First-principles data

Ga₃Al₃P₂As₄ in P3m1, trigonal was studied in r²SCAN, where its hole mass (harmonic mean over directions) equals 0.250 m_e.
Within r²SCAN, GaAl₂As₂Sb in Pm, monoclinic is found to have a formation energy of -0.45 eV/atom.
1T-vanadium diselenide (-1% uniaxial deformation along [0001]) was studied in rVV10, where its lowest optical phonon at the zone centre (negative if imaginary) equals 136.1 cm⁻¹.
Within PBEsol, Ca₄Au₂AsP in P2/m, monoclinic is found to have a shear modulus (Hill average) of 20.29 GPa, a Young's modulus (Hill average) of 51.98 GPa, a Poisson's ratio (Hill average) of 0.281, a longitudinal speed of sound in a polycrystal of 3.545 km/s, a transverse speed of sound in a polycrystal of 1.957 km/s and an elastic Debye temperature of 219.5 K.
In₄AuSb₅ in I4̄, tetragonal was studied in PET-MAD-S 1.6 (machine-learned potential), where its volume equals 33.6 Å³/atom.
Within PET-OMat-S (machine-learned potential), SnO (tin monoxide) in P2₁3, cubic is found to have a volume of 18.8 Å³/atom. Measurements on SnO (P4/nmm) find a volume of 17.46 Å³/atom (diffraction).
Cs₂Mg₂PAs in P4mm, tetragonal was studied in PET-OMAD-S (machine-learned potential), where its volume equals 29.0 Å³/atom.
Within HSE12, Ca2Sn3Al in Cm is found to have a calculated band gap of 0.00 eV.
BaWSe4 in I41/amd was studied in DD-RSH-CAM, where its calculated band gap equals 2.23 eV.
Within PET-OMAD-S (machine-learned potential), CdSc₄P₄S in R3m, rhombohedral is found to have a volume of 25.2 Å³/atom.
Hf₆Nb₂WIn₃ in Cmmm, orthorhombic was studied in optPBE-vdW, where its density of states within about 0.4 eV of the Fermi level equals 0.834 states/eV per atom.
Within TASK, Cs₂Cu₂SSe in Amm2, orthorhombic is found to have a calculated band gap of 2.38 eV.
Within HSE06, Tl₂HSeBr in P2₁/m, monoclinic (+2.4% equibiaxial strain in (001), other strain components zero) is found to have a calculated smallest direct gap of 2.320 eV.
B31 nickel monosilicide (+1% uniaxial deformation along [100]) was studied in r²SCAN, where its volume equals 11.9 Å³/atom. Experimentally, unstrained NiSi (Pnma) has a volume of 12.15 Å³/atom (diffraction).
Within PBEsol, LaRhNiGa2 in I-4m2 is found to have a phonon-limited resistivity at 300 K of 33.6 μΩ cm.
Within PBEsol, GaAlInB₂N₅ in Cm, monoclinic (-2.4% equibiaxial strain in (001)) (remark: without LO-TO splitting) is found to have a highest zone-center phonon frequency of 1032 cm-1.